| Crystal | Space group | System | measured | Functional | Volume [Å3/atom] |
|---|---|---|---|---|---|
| Mn3NiF8 | P2/m | - | - | AM05 | 12.1 |
| TaMoB2 | R-3m | - | - | DFT-PBE | 11.6 |
| ZnO | P63/mmc | - | ZnO (P63mc): volume = 11.80 Å³/atom (diffraction) | PBEsol+D3 | 12.8 |
| Ru4Ge3C | R3 | - | - | DFT-PBE | 14.1 |
| NbPtNi2Si4 | Pm | - | - | DFT-PBEsol | 14.0 |
| CaIn2C2 | P2/m | - | - | DFT-r2SCAN | 18.2 |
| skutterudite rhodium triantimonide | - | - | volume = 24.59 Å³/atom (diffraction) | DFT-PBE | 25.7 |
| W2Te | P-3m1 | - | - | DFT (LDA) | 17.6 |
| zeta′-Au5Sn | - | biaxially strained by +0.8% in the (10-10) plane | unstrained Au5Sn (R32): volume = 17.88 Å³/atom (diffraction) | MACE-MPA-0 (machine-learned potential) | 19.1 |
| YNb | Cm | - | - | DFT-PBE | 24.5 |
| ordered Ba0.5Sr0.5FCl | R-3m | - | - | DFT-PBEsol | 24.7 |
| LaLuO3 (lanthanum lutetium oxide) | P3m1 | biaxially strained by +1.5% in the (0001) plane | - | DFT-PBE | 15.0 |